Computed values

r²SCAN+rVV10 gives PbSiGe2 (space group P-4m2) a volume per atom of 25.9 Å³ per atom. Experiment gives WO2 (P21/c) a volume of 11.09 Å³/atom (diffraction). DFT-PBE predicts that rutile-type tungsten dioxide has a volume per atom of 11.2 Å³ per atom. RPBE gives Ga3 N4 Y1 (space group Pm, no. 6) a volume per atom of 13.8 Å³ per atom. GW (G0W0 from PBEsol) predicts that Bi2 Ge1 Sb2 Te7 (space group P3m1, no. 156) (remark: doubtful: the step to a band edge, which was taken from another method's bands, may not hold here) has a calculated band gap E<sub>g</sub> of 0.39 eV. DFT-PBE gives Ti1 W1 (space group Cmmm, no. 65) (applied [010]–[100] shear of +3.6%) (remark: without LO-TO splitting) a top zone-centre optical mode of 229 cm-1. PET-MAD-S 1.6+D3(BJ) (machine-learned potential) gives S1 Sb2 Se1 Te1 (space group R3m, no. 160) (under biaxial strain of +1.5% in the (0001) plane) a volume per atom of 28.2 Å³ per atom. DFT-r2SCAN gives wurtzite cadmium telluride (space group P6<sub>3</sub>mc, no. 186) a wavenumber of the lowest-lying optical phonon at the Brillouin zone centre (negative if imaginary) of 28.28 cm-1. In the lab, unstrained VC (Fm-3m) shows a volume of 9.14 Å³/atom (diffraction). DFT-PBEsol gives VC (space group P-6m2) (+2% biaxial strain in the (0001) plane) a volume per atom of 9.3 Å³ per atom. Measurements on unstrained LaZn (B2, Pm-3m) find a band gap of 0 eV (a metal, no gap). DFT (LDA) gives B2 LaZn (under biaxial strain of -2% in the (111) plane) a calculated band gap E<sub>g</sub> of 0.00 eV. DFT (LDA) predicts that Mo4SSe7 (space group Cm) (+1.6% uniaxial strain along [010]) has a reciprocal of the direction-averaged inverse hole effective mass of 0.809 m0. SevenNet-l3i5 (machine-learned potential) predicts that In1 Na2 Sn1 (space group F-43m, no. 216) has a wavenumber of the lowest-lying optical phonon at the Brillouin zone centre (negative if imaginary) of 44.98 cm-1. DFT-PBEsol predicts that Au1 Cl6 Cs2 Sb1 (space group P4/mmm, no. 123) (pressure: 1 GPa) (remark: doubtful) has a Fermi-level density of states of 0.170 states/eV per atom.